Simulation summary

rhombohedral CGe2Si2 in R3m (-3% biaxial (0001) strain at constant perpendicular cell length) was studied in PBE+D3(BJ), where its density of states within about 0.2 eV of the Fermi level equals 0.195 states/eV per atom.
Within PET-MAD-S 1.6 (machine-learned potential), Li2O in Fm-3m (remark: without LO-TO splitting) is found to have a top optical phonon of 563 cm-1. In the lab, it shows a highest zone-centre phonon of 520 cm⁻¹ (antifluorite, powder, Raman spectroscopy).
Within PBE, B2 cobalt aluminide is found to have a volume of 12 Å³/atom.
Within PBEsol, trigonal AsB2N in P3m1 is found to have an elastic constant C44 of 117.9 GPa.